MgCdO2 (space group R-3m); GGA-PBEsol; B$_0$ 149 GPa
MnSi (space group Pm$\bar{3}$m); PET-OMAD-S (machine-learned potential); B$_0$ 233 GPa [observed: MnSi (P213): bulk modulus 164 GPa]
BaNaTeF (space group P4/nmm); N12; B$_0$ 33 GPa
Pb$_5$SnTe$_6$ (space group P$\bar{3}$1m); LDA; B$_0$ 46 GPa
TiTaGaC (space group P-3m1); GGA-PBEsol; B$_0$ 179 GPa
HgBeS$_2$ (space group P$\bar{4}$m2); PET-MAD-S 1.6 (machine-learned potential); B$_0$ 76 GPa
Al$_2$PtRu$_3$Ti$_2$ (space group P4/mmm); PET-OMAD-S (machine-learned potential); B$_0$ 204 GPa
Zn$_2$AgZr (space group Fm$\bar{3}$m); LDA; B$_0$ 141 GPa
PtV$_3$Hf$_2$ (space group R$\bar{3}$m); GGA-PBEsol; B$_0$ 192 GPa
V$_3$Ta$_2$ (space group Fmmm); MACE-MPA-0 (machine-learned potential); B$_0$ 196 GPa
Sr$_2$Ba$_4$Se$_3$Te$_3$ (space group P$\bar{1}$); GGA-PBEsol; B$_0$ 37 GPa
monoclinic Ge3SSeTe (space group Cm); GGA-PBEsol; B$_0$ 46 GPa
Al$_2$In (space group R$\bar{3}$m); GGA-PBEsol; B$_0$ 51 GPa
ordered ScTa$_{0.5}$Nb$_{0.5}$Se$_4$ (space group C2); PET-OMAD-S (machine-learned potential); B$_0$ 69 GPa
TiVCN (space group I4$_1$md); SevenNet-l3i5 (machine-learned potential); B$_0$ 260 GPa
Al$_3$InN$_3$Sb (space group Pm); SevenNet-0 (machine-learned potential) (remark: doubtful: it relaxed to a cell whose proportions differ from the given one's by over 8%); B$_0$ 50 GPa
SrSnS2 (space group Pm); PET-OMat-S (machine-learned potential); B$_0$ 38 GPa
ordered Hf$_{0.5}$Zr$_{0.5}$Au (space group Pmmm); HSE06; B$_0$ 139 GPa
LaScPt2 (space group Amm2); PET-MAD-S 1.6 (machine-learned potential); B$_0$ 96 GPa
InPt$_6$Sc (space group P4/mmm); GGA-PBEsol; B$_0$ 228 GPa
SnRhSc$_2$ (space group P4/mmm); GGA-PBEsol; B$_0$ 100 GPa
InCoSb (space group F$\bar{4}$3m); HISS; B$_0$ 116 GPa
NbLuO$_4$ (space group Cmcm); SevenNet-0 (machine-learned potential); B$_0$ 67 GPa
ordered Sc$_2$In$_{0.5}$Al$_{0.5}$ (space group P$\bar{6}$m2); GGA-PBEsol; B$_0$ 74 GPa
GaAuS$_2$ (space group I$\bar{4}$2m); GGA-PBEsol; B$_0$ 34 GPa
HgCs$_2$Se (space group Fm$\bar{3}$m); GGA-PBEsol; B$_0$ 16 GPa
SrLaCu2P2 (space group P-3m1); GGA-PBEsol; B$_0$ 89 GPa
Cu$_2$RhW (space group P4/mmm); GGA-PBEsol; B$_0$ 236 GPa
ordered In$_{0.5}$Al$_{0.5}$Sb (space group P2/m); GGA-PBEsol; B$_0$ 56 GPa
HgLiAgSiS$_4$ (space group I$\bar{4}$); Hartree-Fock+SOC; B$_0$ 45 GPa
HgK$_2$Cl$_4$ (space group C2/m); PET-OMat-S+D3(BJ) (machine-learned potential); B$_0$ 17 GPa
Hg$_3$STe$_2$ (space group Imm2); BEEF-vdW; B$_0$ 33 GPa